Calculated properties

* BaO6BrCl [Cc, No. 9], +0.8% biaxial strain in the (010) plane: PBE+D3 (remark: doubtful) reciprocal of the direction-averaged inverse hole effective mass 5.896 m0
* CuMnO2 [P-1, No. 2], +2.4% biaxial strain in the (100) plane: vdW-DF-cx reciprocal of the direction-averaged inverse hole effective mass 1.828 m0, largest local magnetic moment (spin contribution) 3.495 Bohr magnetons, strain energy 8.307 meV atom⁻¹, mean in-plane stress σ∥ (positive = tensile) 4.984 GPa [expt.: unstrained CuMnO2 (triclinic low-temperature crednerite (C-1 setting), P-1): ordered moment = 3.03 μB (for Mn, 4 K, neutron powder diffraction)]
* wurtzite magnesium oxide [P63mc, No. 186], at 3 GPa: PW91 reciprocal of the direction-averaged inverse hole effective mass 0.870 m0
* RbSrLaTeO6 [F-43m, No. 216], at 3 GPa: GGA-PBE (remark: doubtful) reciprocal of the direction-averaged inverse hole effective mass 1.931 m0